Simulation summary

Compound & Symmetry & System & Functional & Remark & Result & experiment \\
\hline
trigonal intermetallic RuCu$_{4}$Al$_{3}$ & P3m1, no. 156 & - & WC & - & density of states within about 0.2 eV of the Fermi level 0.461 states/eV per atom & - \\
Nb2ZnGa5 & Cmmm & - & r2SCAN meta-GGA & - & bulk modulus 137 GPa & - \\
orthorhombic magnesium zinc oxide Mg$_{2}$ZnO$_{3}$ & Immm, no. 71 & - & r2SCAN meta-GGA & - & mean lattice thermal conductivity at 300 K 18.80 W/(m K); mean lattice thermal conductivity at 300 K with a single isotope of each element 19.30 W/(m K) & - \\
cubic intermetallic Ta$_{3}$Ni & Pm$\bar{3}$n, no. 223 & - & WC & - & volume 16.0 Å³ per atom & - \\
orthorhombic intermetallic LaInGaSn & Pmmm, no. 47 & - & r²SCAN+SOC & - & formation energy -0.56 eV per atom & - \\
trigonal indium gallium arsenide InGaAs$_{2}$ & P3m1, no. 156 & - & PET-OMAD-S (machine-learned potential) & - & mean lattice thermal conductivity at 300 K 13.57 W/(m K); lattice thermal conductivity across the c axis at 300 K 13.98 W/(m K); lattice thermal conductivity along the c axis at 300 K 12.74 W/(m K); mean lattice thermal conductivity at 300 K with a single isotope of each element 13.65 W/(m K) & In0.5Ga0.5As (alloy, F-43m): thermal conductivity 0.05 W/(cm K) (polycrystal, lattice part, minimum of the alloy series) \\
CsClF & I4/mmm & - & DFT (PBEsol) & - & volume 27.7 Å³ per atom & - \\
cubic NbC & - & +2.25% uniaxial strain along [111], other dimensions held & DFT (PBEsol) & without LO-TO splitting & highest zone-center phonon frequency 517 cm⁻¹ & unstrained NbC (Fm-3m): zone-centre TO phonon 17 THz (zone-centre optical mode, TO and LO not distinguished) \\
InGa4As3Sb2 & R3m & - & DFT (PBEsol) & - & volume 26.1 Å³ per atom & - \\
Zn7Sn3 & C2/m & - & DFT (PBEsol) & - & volume 18.6 Å³ per atom & - \\
orthorhombic intermetallic La$_{3}$YBi$_{4}$ & Cmmm, no. 65 & +6.75% shear strain between [100] and [001] & HSE06 hybrid DFT & - & lowest optical phonon at the zone centre (negative if imaginary) 43.41 cm⁻¹ & - \\
fergusonite YNbO$_{4}$ & - & - & MACE-MPA-0 (machine-learned potential) & - & volume 12.9 Å³ per atom & volume 12.22 Å³/atom (diffraction) \\
tetragonal intermetallic Ca$_{2}$La$_{2}$Ru & P4/mmm, no. 123 & - & DFT (PBEsol) & - & density of states within about 0.2 eV of the Fermi level 0.947 states/eV per atom; shear modulus (Hill average) 17.56 GPa; Young's modulus (Hill average) 45.67 GPa; elastic constant C11 70.58 GPa; elastic constant C12 36.03 GPa; elastic constant C13 19.59 GPa & - \\
rhombohedral WS$_{2}$ & - & +4.5% shear strain between [1-100] and [11-20] & DD-PBE0 & - & calculated smallest direct gap 2.262 eV & unstrained WS2 (3R, R3m): smallest direct gap 2.06 eV (77 K, A exciton transition energy, exciton binding not added) \\
trigonal Cs$_{3}$F$_{2}$Cl & P$\bar{3}$m1, no. 164 & - & MGGAC & - & mean electron effective mass 0.62 electron masses & - \\
RbAg2AuS2 & C2/m & - & r2SCAN meta-GGA & - & mean electron effective mass 0.43 electron masses & - \\